r2SCAN+D3(BJ)-ATM gives MgZnO2 [#160] (+1.2% biaxial strain in the (0001) plane) (remark: without LO-TO splitting) a highest zone-center phonon frequency of 553 cm⁻¹.
PBEsol predicts that HfSiO4 [#109] (remark: without LO-TO splitting) has a highest zone-center phonon frequency of 893 cm⁻¹. When HfSiO4 (I41/amd) is measured, the highest zone-centre phonon is 1018 cm⁻¹ (Raman spectroscopy).
PET-OMat-S (machine-learned potential) gives AlCu [#166] (+1.2% uniaxial strain along [0001]) (remark: without LO-TO splitting) a highest zone-center phonon frequency of 280 cm⁻¹.
PBEsol predicts that AuIn2Sn2 [#107] (remark: without LO-TO splitting) has a highest zone-center phonon frequency of 123 cm⁻¹.
PBE+D3 predicts that zinc-blende AlP [F-43m] (remark: without LO-TO splitting) has a highest zone-center phonon frequency of 434 cm⁻¹. When AlP (F-43m) is measured, the zone-centre TO phonon is 54.5 meV (zincblende).
PET-MAD-S 1.6 (machine-learned potential) predicts that Cd2HgSTe2 [#156] (remark: without LO-TO splitting) has a highest zone-center phonon frequency of 242 cm⁻¹.
PET-OMat-S (machine-learned potential) predicts that ZrBi [#194] (remark: without LO-TO splitting) has a highest zone-center phonon frequency of 178 cm⁻¹.
MACE-MPA-0 (machine-learned potential) gives V2Nb2MoC5 [#166] (remark: without LO-TO splitting) a highest zone-center phonon frequency of 629 cm⁻¹.
r²SCAN predicts that elpasolite Cs2LiLaBr6 [#225] (remark: without LO-TO splitting) has a highest zone-center phonon frequency of 205 cm⁻¹.
PBE gives Cu3TeS3Cl [#160] (remark: without LO-TO splitting) a highest zone-center phonon frequency of 334 cm⁻¹. In experiments on Cu3TeS3Cl (R3m), the highest zone-centre phonon is 359 cm⁻¹ (powder, Raman).
WC gives wurtzite GaP [#186] (remark: without LO-TO splitting) a highest zone-center phonon frequency of 370 cm⁻¹. Experiment gives GaP (F-43m) a highest zone-centre phonon of 366 cm⁻¹ (300 K, infrared reflectivity).
PBEsol gives Al6P5As [#115] (remark: without LO-TO splitting) a highest zone-center phonon frequency of 472 cm⁻¹.
MACE-MPA-0+D3(BJ) (machine-learned potential) gives WMo3S8 [#44] (remark: without LO-TO splitting) a highest zone-center phonon frequency of 485 cm⁻¹.
r2SCAN+rVV10 gives MoCrS4 [#187] (+1.2% biaxial strain in the (0001) plane) (remark: without LO-TO splitting) a highest zone-center phonon frequency of 495 cm⁻¹.
SevenNet-0 (machine-learned potential) gives SnSi9 [#82] (on the lattice of GeSi9) (remark: without LO-TO splitting) a highest zone-center phonon frequency of 435 cm⁻¹.
PBEsol predicts that K2ClBr [C2/m] (+4.5% shear strain between [100] and [010]) (remark: without LO-TO splitting) has a highest zone-center phonon frequency of 155 cm⁻¹.
PBE predicts that IrCo3Si4 [#146] (-3% biaxial strain in the (0001) plane, other dimensions held) (remark: without LO-TO splitting) has a highest zone-center phonon frequency of 457 cm⁻¹.
SevenNet-l3i5 (machine-learned potential) predicts that La2YLuO6 [P3m1] (remark: without LO-TO splitting) has a highest zone-center phonon frequency of 525 cm⁻¹.
vdW-DF-C09 gives TiS [P63/mmc] (+3% uniaxial strain along [11-20]) (remark: without LO-TO splitting) a highest zone-center phonon frequency of 355 cm⁻¹.
PET-MAD-S 1.6 (machine-learned potential) predicts that RbScF4 [#127] (remark: without LO-TO splitting) has a highest zone-center phonon frequency of 596 cm⁻¹.
GFN1-xTB (tight binding) predicts that Sn2GeSi5 [#35] (remark: without LO-TO splitting) has a highest zone-center phonon frequency of 467 cm⁻¹.
rev-vdW-DF2 predicts that hcp Ru [P63/mmc] (+0.75% biaxial strain in the (0001) plane) (remark: without LO-TO splitting) has a highest zone-center phonon frequency of 263 cm⁻¹.
MACE-MPA-0 (machine-learned potential) predicts that In3Al2P2As3 [#160] (remark: without LO-TO splitting) has a highest zone-center phonon frequency of 404 cm⁻¹.
SevenNet-l3i5 (machine-learned potential) gives Ta3Hf3C2N [P3] (remark: without LO-TO splitting) a highest zone-center phonon frequency of 495 cm⁻¹.